Formula	Space group	Case	expt.	Method	Remark	Result
Ca<sub>6</sub>SeS<sub>5</sub>	C2/m, #12	-	-	PBEsol	-	K<sub>0</sub> 60 GPa
Hf2NbN	Cmmm	-	-	LDA (VWN)	-	electronic density of states near the Fermi level (within about 0.2 eV) 0.538 states/eV per atom; ⟨v<sub>F</sub>⟩ 3.404 10⁵ m/s
Mn<sub>3</sub>Pt<sub>2</sub>	P4/mmm, #123	-	-	r2SCAN	not the ground state	electronic density of states near the Fermi level (within about 0.2 eV) 0.355 states/eV per atom; spin polarization near E<sub>F</sub> -33.16 %; max. atomic spin moment m<sub>s</sub> 4.184 μ_B
LaCo<sub>2</sub>Ga<sub>5</sub>	Immm, #71	-	-	HSE06	-	calculated VBM–CBM gap 0.00 eV
InGa<sub>3</sub>Sb<sub>4</sub>Se<sub>4</sub>	Cm, #8	-	-	PET-OMAD-S+D3(BJ) (machine-learned potential)	-	formation energy from the elements -0.24 eV atom⁻¹
PbTe	P6<sub>3</sub>/mmc, #194	(11-20)-plane biaxial strain: -1.2%	-	r2SCAN	-	energy relative to the unstrained structure 2.107 meV per atom; mean in-plane normal stress in the tension-positive convention -0.790 GPa
BaCaLi2P2	P-3m1	-	-	r2SCAN	-	volume per atom 22.0 Å³ per atom
Cd3Zn2Se2Te3	R3m	-1.5% biaxial strain in the (0001) plane	-	PBEsol	-	lowest ω<sub>opt</sub>(Γ) (< 0 if imaginary) 23.36 cm-1
Mn2Fe2N	P4/mmm	-	-	r2SCAN	doubtful	max. atomic spin moment m<sub>s</sub> 3.143 μ_B
Sb<sub>3</sub>GaS<sub>4</sub>Te<sub>2</sub>	Cm, #8	in the unit cell of In<sub>3</sub>GaS<sub>4</sub>Te<sub>2</sub>	-	SOGGA	-	electronic density of states near the Fermi level (within about 0.2 eV) 0.160 states/eV per atom
NbS	P-6m2, #187	-	volume = 15.55 Å³/atom (diffraction)	r²SCAN+rVV10	-	volume per atom 15.5 Å³ per atom
Ni<sub>2</sub>AuAg<sub>3</sub>	P4/mmm, #123	-	-	MACE-MPA-0 (machine-learned potential)	-	C<sub>44</sub> 49.81 GPa; Poisson's ratio (Voigt–Reuss–Hill average) 0.351; polycrystalline longitudinal sound velocity 3.764 km/s; v<sub>t</sub> (polycrystal) 1.805 km/s; Debye temperature from elastic constants 241.6 K
BeTe	F-43m, #216	-	-	PET-OMAD-S (machine-learned potential)	-	polycrystalline longitudinal sound velocity 4.624 km/s; v<sub>t</sub> (polycrystal) 2.740 km/s; Debye temperature from elastic constants 321.9 K
YTeF	P6<sub>3</sub>mc, #186	in the unit cell of YSeF	-	HSE06	-	calculated minimum direct band gap 2.436 eV
SrN	C2/m	-	-	HISS	-	volume per atom 21.5 Å³ per atom
Nb<sub>2</sub>Co<sub>3</sub>Ni<sub>3</sub>	C222, #21	-	-	LDA	-	calculated VBM–CBM gap 0.00 eV